Simulation summary

Within rev-vdW-DF2, Se1 Sn1 [Cmc2_1, orthorhombic] is found to have a volume of 27.2 Å³ per atom. As measured, Se1 Sn1 (Fm-3m) has a volume of 27.27 Å³/atom (diffraction).

B2 Ti1 Zr1 [Amm2, orthorhombic] was studied in GGA-PBEsol, where its energy of formation equals -0.77 eV per atom.

Within r²SCAN, Ga1 Ge1 K1 S2 Se2 [C2, monoclinic] is found to have a static permittivity of 7.8.

Within r²SCAN+rVV10, Na2 Se2 Sr1 [P-3m1, trigonal] is found to have a volume of 27.3 Å³ per atom.

Cu3Au-type VPt3 (+1% [111] uniaxial strain) was studied in PET-OMat-S (machine-learned potential), where its lowest optical phonon at the zone centre (negative if imaginary) equals 99.72 cm⁻¹.

Within rVV10, Cu3 Hf1 [Pm-3m, cubic] is found to have a density of states within about 0.2 eV of the Fermi level of 1.024 states/eV per atom and a mean Fermi velocity of 3.480 10⁵ m/s.

Within r²SCAN+rVV10, Nb4 Pt1 [Fmmm, orthorhombic] is found to have a density of states within about 0.2 eV of the Fermi level of 1.019 states/eV per atom.

Within HSE12, Mo1 Nb2 O8 [Cmm2, orthorhombic] is found to have a calculated band gap of 2.91 eV.

CaBeSbH [P3m1] was studied in PET-OMat-S (machine-learned potential), where its bulk modulus equals 53 GPa.

Cd1 Cu1 Mg1 Se4 Zn1 [I-4, tetragonal] (P = 6 GPa) was studied in HSE06 (remark: doubtful: it relaxed to a cell whose proportions differ from the given one's by over 8%), where its density of states within about 0.2 eV of the Fermi level equals 0.487 states/eV per atom.

Within HSE06, Mg3 S1 Te2 [Imm2, orthorhombic] is found to have a calculated band gap of 2.83 eV.

Within LDA, SrCu2GeP [I4mm] is found to have a density of states within about 0.2 eV of the Fermi level of 0.241 states/eV per atom.

Al2 In1 N4 Sc1 [I-4, tetragonal] was studied in GGA-PBEsol (remark: without LO-TO splitting), where its top optical phonon equals 673 cm⁻¹.

Within GGA-PBEsol, BaSrHf2O6 [R3] (+0.75% shear strain between [0001] and [11-20]) is found to have a lowest optical phonon at the zone centre (negative if imaginary) of 102.2 cm⁻¹, a mean electronic relative permittivity of 4.061 and a long-wavelength refractive index (mean over directions) of 2.015.

Within r²SCAN+D3(BJ), Ge2 O6 Ti1 [P-31m, trigonal] is found to have an energy of formation of -2.30 eV per atom.

Within HSE06, orthorhombic YInO3 (+3% equibiaxial strain in (001)) is found to have a volume of 13.3 Å³ per atom. Experiment gives unstrained YInO3 (P63cm) a volume of 13.86 Å³/atom (diffraction).

Within HSE06, Zr2Se [P63/mmc] (+1% biaxial strain in the (11-20) plane) is found to have a density of states within about 0.2 eV of the Fermi level of 0.421 states/eV per atom, an energy relative to the unstrained cell of 2.695 meV/atom and a mean in-plane stress, positive in tension of 2.155 GPa.

Ba1 Rb2 Sn2 Te4 [C2/m, monoclinic] was studied in r²SCAN+SOC, where its energy of formation equals -1.04 eV per atom.

NaHClBr [Cm] was studied in GGA-PBEsol, where its mean electron mass equals 0.40 electron masses.

Within r²SCAN+SOC, Se8 Te3 W1 [R-3m, rhombohedral] (P = 1 GPa) (remark: doubtful) is found to have a density of states within about 0.4 eV of the Fermi level of 0.353 states/eV per atom.

Bi3 K1 Mg4 [R-3m, rhombohedral] was studied in PET-MAD-S 1.6 (machine-learned potential), where its shear modulus (Hill average) equals 18.68 GPa, its Young's modulus (Hill average) equals 45.86 GPa, its elastic constant C11 equals 58.25 GPa, its elastic constant C12 equals 21.60 GPa, its elastic constant C13 equals 11.80 GPa and its elastic constant C33 equals 48.37 GPa.

As2 Ga1 In1 O8 [C2, monoclinic] was studied in mTASK, where its mean electron mass equals 0.55 electron masses.

Ga2S2BrI [Pmm2] was studied in rVV10, where its calculated smallest direct gap equals 0.804 eV.

Within rVV10, Pt3 S4 Se1 Te1 [R3, rhombohedral] is found to have an elastic constant C33 of 35.75 GPa, an elastic constant C44 of 27.16 GPa and a Poisson's ratio (Hill average) of 0.241.

Fe1 Rb1 Se2 [I-4m2, tetragonal] was studied in GGA-PBEsol (remark: not the ground state), where its elastic constant C12 equals 12.45 GPa, its elastic constant C13 equals 21.49 GPa, its elastic constant C33 equals 45.99 GPa, its elastic constant C44 equals 23.34 GPa, its largest spin moment on one atom equals 1.103 μB and its Poisson's ratio (Hill average) equals 0.232. Experiment gives Fe1 Rb1 Se2 (C2/c) an ordered moment of 2.66 μB (for Fe, moment perpendicular to chain).

Cu1 Ti1 [Cmmm, orthorhombic] was studied in PBEsol+SOC, where its density of states within about 0.4 eV of the Fermi level equals 1.084 states/eV per atom.

Within HSE06, Co4 Ni1 Sc5 [P4/mmm, tetragonal] is found to have a net moment of 0.14 μB per atom.

Ba2GaTaO6 [Fm-3m] was studied in GGA-PBEsol, where its volume equals 12.9 Å³ per atom.

Within GGA-PBEsol, C1 Mn6 N1 Zn2 [Fm-3m, cubic] (remark: doubtful: two programs disagree under PBEsol) is found to have a density of states within about 0.4 eV of the Fermi level of 0.963 states/eV per atom and a largest spin moment on one atom of 1.341 μB.

Within GGA-PBEsol, Be2Zn3CdSeS3Te2 [P1] is found to have a highest zone-centre vibration of the computed cell of 520.5 cm⁻¹ and an energy of mixing from Be2Zn3CdSe4Te2 and Be2Zn3CdS4Te2 in the P1 structure of 9.130 meV/atom.

Ag2 Ca1 Ge1 S4 [I222, orthorhombic] was studied in LDA, where its lowest optical phonon at the zone centre (negative if imaginary) equals 47.25 cm⁻¹.

Within r²SCAN+rVV10, hexagonal close-packed Ti is found to have a calculated band gap of 0.00 eV. When it is measured, the band gap is 0 eV (a metal, no gap).